DFT results

compound	symmetry	case	experiment	functional	remark	result
ordered AlP$_{0.5}$As$_{0.5}$	R3m, No. 160	-1.5% uniaxial strain along [0001]	-	DFT-PBE	-	total energy per atom referenced to zero strain 2.114 meV/atom; tension-positive uniaxial stress -2.018 GPa
AlBP$_{2}$	P$\bar{6}$m2, No. 187	at 4.5 GPa	-	DFT (LDA)	-	density of states N(E) averaged over approximately E$_{F}$ ± 0.4 eV 0.284 states/eV per atom
SnAlGe$_{2}$	Pmm2, No. 25	-	-	MACE-MPA-0 (machine-learned potential)	-	Voigt–Reuss–Hill shear modulus 20.10 GPa; Young's modulus (Voigt–Reuss–Hill average) 54.58 GPa; Voigt-Reuss-Hill Poisson ratio ν$_{VRH}$ 0.358; longitudinal wave velocity of the polycrystalline aggregate 4.000 km/s; transverse sound velocity v$_{t}$ of the polycrystalline aggregate 1.882 km/s; elastic Debye temperature θ$_{D}$ 227.6 K
AuInO3	C2/c	-2% biaxial strain in the (010) plane	-	PET-MAD-S 1.6 (machine-learned potential)	-	average volume per atom 13 Å^3/atom
Sn4SSe7	Pm	on the lattice of Mo4SSe7	-	DFT-r2SCAN	-	density of states N(E) averaged over approximately E$_{F}$ ± 0.4 eV 0.456 states/eV per atom
ordered W$_{0.75}$Mo$_{0.25}$S$_{2}$	P$\bar{6}$m2, No. 187	-	W0.75Mo0.25S2 (alloy, P63/mmc): band gap 2.27 eV (1 layer, 300 K, scanning tunnelling spectroscopy)	DFT-r2SCAN	-	calculated direct gap E$_{g}$,dir 1.602 eV
InGaNSb	Pmm2	-	-	AM05	-	density of states N(E) averaged over approximately E$_{F}$ ± 0.2 eV 0.291 states/eV per atom; Fermi-surface average of v$_{F}$ 7.435 10⁵ m/s
Sr$_{2}$AgCrO$_{4}$	P4/mmm, No. 123	-	-	DFT-PBE	not the ground state	formation energy from the elements -1.8 eV per atom
Mn$_{2}$PtNi$_{5}$	P4/mmm, No. 123	-3% uniaxial strain along [100]	-	DFT (LDA)	-	density of states N(E) averaged over approximately E$_{F}$ ± 0.2 eV 1.286 states/eV per atom; spin polarisation near the Fermi level 22.75 %; max. atomic spin moment m$_{s}$ 2.983 μ_B
Hf$_{2}$CoNi$_{3}$Si$_{4}$	C222, No. 21	-	-	PET-OMat-S (machine-learned potential)	-	average volume per atom 13 Å^3/atom
ordered ScIn$_{0.5}$Ga$_{0.5}$O$_{3}$	P$\bar{6}$m2, No. 187	at 6 GPa	-	DFT-PBEsol	-	calculated VBM–CBM gap 2.6 eV
ScTaO4	Pc	+2% biaxial strain in the (010) plane	-	DFT-PBEsol	-	average volume per atom 11 Å^3/atom
TiSi2O6	C2	-1% biaxial strain in the (100) plane	-	DFT-PBEsol	-	lowest zone-center optical phonon frequency (negative if imaginary) 77.80 1/cm; one-third of the trace of the high-frequency dielectric tensor 2.919; directionally averaged long-wavelength refractive index 1.708
PbClBr	P4/nmm, No. 129	-	-	DFT-PBE	without LO-TO splitting	highest Γ-point phonon frequency 162 1/cm
ilmenite magnesium metatitanate	-	-	-	DFT-PBE	doubtful	CBM effective mass 3.57 mₑ
α-GeSe	Pnma	-	-	SCAN	doubtful: it includes the strain energy of another functional's geometry	relative energy (rocksalt phase = 0) -3.68 meV/atom
Pb$_{3}$Si$_{2}$C$_{3}$	Pm, No. 6	-	-	DFT-r2SCAN	-	density of states N(E) averaged over approximately E$_{F}$ ± 0.2 eV 0.276 states/eV per atom
ordered HgSe$_{0.5}$Te$_{0.5}$	R3m, No. 160	-	-	Stillinger-Weber (force field)	-	lowest zone-center optical phonon frequency (negative if imaginary) 41.24 1/cm
Rb$_{2}$MgFeF$_{6}$	R$\bar{3}$m, No. 166	-	-	PBE+U	-	max. atomic spin moment m$_{s}$ 3.780 μ_B
Cs$_{2}$Co$_{2}$Ga$_{2}$O$_{7}$	C2/m, No. 12	-	-	PBE+U	-	average volume per atom 23 Å^3/atom
Pt$_{2}$NiCuAl$_{5}$	P3m1, No. 156	-0.75% uniaxial strain along [0001]	-	DFT-PBEsol	-	average lateral strain 0.366 %
ordered CdS$_{0.5}$Se$_{0.5}$	R3m, No. 160	+2% biaxial strain in the (0001) plane	-	DFT-PBEsol	-	length of lattice vector a 4.285 angstrom; cell parameter along the c axis 20.26 angstrom; calculated density 5.196 g cm⁻³; avg. NN distance r$_{NN}$ 2.563 angstrom; minimum first-shell coordination distance d$_{min}$ of S 2.526 angstrom; longest S bond length in the first coordination shell 2.573 angstrom
zincblende iron mononitride	-	+1.6% uniaxial strain along [110]	unstrained FeN (F-43m): volume 9.99 Å³/atom (diffraction)	optB88-vdW	-	average volume per atom 10 Å^3/atom
WO$_{3}$ (tungstic oxide)	P4/nmm, No. 129	-	WO3 (P21/c): smallest direct gap 3.5 eV (direct optical gap, photoelectrochemical)	DFT-HSE06	-	calculated direct gap E$_{g}$,dir 1.696 eV
La$_{4}$Y$_{2}$O$_{9}$	R3, No. 146	+0.5% biaxial strain in the (0001) plane	-	DFT-PBEsol	-	lowest zone-center optical phonon frequency (negative if imaginary) 86.26 1/cm
ordered CdSe$_{0.5}$Te$_{0.5}$	R3m, No. 160	-	-	Stillinger-Weber (force field)	-	average volume per atom 31 Å^3/atom
ScBi$_{3}$O$_{6}$	R3, No. 146	-	-	DFT-PBE	doubtful	CBM effective mass 1.00 mₑ
MoSSe	P$\bar{6}$m2, No. 187	+2% biaxial strain in the (0001) plane	-	PBE+D3(BJ)	-	hole effective mass (harmonic mean over directions) 0.697 mₑ; total energy per atom referenced to zero strain 10.72 meV/atom; mean biaxial stress (tension positive) 4.676 GPa
NbW$_{6}$	Fmmm, No. 69	+1% uniaxial strain along [001]	-	DFT-r2SCAN	-	density of states N(E) averaged over approximately E$_{F}$ ± 0.2 eV 0.384 states/eV per atom
B2 cobalt aluminide	-	+3% uniaxial strain along [111]	-	EAM (force field)	without LO-TO splitting	highest Γ-point phonon frequency 379 1/cm
ordered Mg$_{0.5}$Zn$_{0.5}$O	P3m1, No. 156	+1% biaxial strain in the (0001) plane	-	PBE+D3(BJ)	-	total energy per atom referenced to zero strain 1.398 meV/atom; mean biaxial stress (tension positive) 1.859 GPa
BaAg2S2	P-3m1	-	-	DFT-PBEsol	-	formation energy from the elements -0.9 eV per atom